{"compound": "Hf6NiGe2", "space_group": "P-62m, #189", "method": "HSE", "compression modulus [GPa]": 139}
{"compound": "SrZn2P2", "space_group": "P-3m1", "system": "at 6 GPa", "method": "GGA-PBEsol", "volumetric strain [%]": -6.958}
{"compound": "TiMoZnAl", "space_group": "Pmmm, #47", "method": "HSE", "remark": "doubtful: it includes the strain energy of another functional's geometry", "enthalpy of formation [eV atom⁻¹]": -0.27}
{"compound": "NaCl", "space_group": "P42/mnm", "experiment": "NaCl (Fm-3m): volume = 22.42 Å³/atom (295 K, diffraction)", "method": "GGA-PBEsol", "average volume per atom [Å³/atom]": 30.7}
{"compound": "pyrargyrite Ag3SbS3", "method": "r²SCAN", "lowest q = 0 optical phonon frequency ν_opt (minus sign if imaginary) [cm^-1]": 15.21}
{"compound": "ordered LiVSe0.5S2.5", "space_group": "P1, #1", "method": "HSE", "ρ [g/cm3]": 2.523, "mean nearest-neighbour (NN) spacing [Å]": 2.183, "lattice parameter along the a axis [Å]": 6.485, "lattice parameter b [Å]": 6.536, "cell length c [Å]": 6.753, "mean Se NN distance [Å]": 2.162}
{"compound": "eta-AuSn4", "space_group": "Ccce", "system": "+1.6% uniaxial strain along [100]", "method": "r2SCAN+SOC", "density of states N(E) averaged over approximately EF ± 0.2 eV [states/eV per atom]": 0.417, "uniaxial stress (+ tensile, − compressive) [GPa]": 0.834}
{"compound": "HfFe2Sn", "space_group": "Fm-3m, #225", "method": "PET-OMat-S (machine-learned potential)", "highest Γ-point phonon frequency of the simulation cell [cm^-1]": 253.9}
{"compound": "HfTaB4", "space_group": "Pmmm, #47", "method": "r2SCAN+SOC", "average volume per atom [Å³/atom]": 9.5}
{"compound": "Sr6InGa2Si3", "space_group": "C2, #5", "method": "GGA-PBEsol", "compression modulus [GPa]": 39}
{"compound": "ZrTiSnSe6", "space_group": "P3m1, #156", "system": "+0.5% uniaxial deformation along [0001]", "method": "rVV10", "average volume per atom [Å³/atom]": 25.4}
{"compound": "CaAg2SiSTe3", "space_group": "Cm, #8", "method": "MACE-MPA-0 (machine-learned potential)", "average volume per atom [Å³/atom]": 30.4}